Computed values

crystal	space group	experimental value	method	result
B20 RuGe	P213	-	vdW-DF2	cell volume per atom 16 Å³ per atom
Cd2SiO4 (cadmium orthosilicate)	Fddd	a = 6.011 Å (single crystal, single-crystal X-ray diffraction, on the paper's own axes)	DFT (PBE)	unit-cell parameter a 6.106 Å; b 10.017 Å; c lattice constant 11.934 Å
Zn2Mo3O8	P63mc	band gap = 1.75 eV (polar hexagonal A2Mo3O8 (kamiokite type), single crystal, optical transmittance)	DFT-LDA	calculated band-gap energy 1.7 eV
bertrandite (Be4Si2O7(OH)2)	-	-	vdW-DF3-opt2	orientation-averaged shear modulus G 75.2 GPa; polycrystalline Young's modulus E 167 GPa; polycrystalline Poisson's ratio ν 0.110; elastic stiffness c11 207 GPa; elastic stiffness c12 7.7 GPa; elastic stiffness c13 22.8 GPa
Ba2YTaO6	Fm-3m	a = 8.42 Å (laboratory powder X-ray diffraction)	revPBE	unit-cell parameter a 8.564 Å
CaCuP2O7	P21/c	-	revPBE+D3	formation enthalpy -2.1 eV atom⁻¹
CoP2 (cobalt diphosphide)	P21/c	-	vdW-DF-cx	formation enthalpy -0.6 eV atom⁻¹
Bi4Si3O12 (bismuth orthosilicate)	I-43d	a = 10.27 Å (eulytite)	DFT (PBE)	unit-cell parameter a 10.457 Å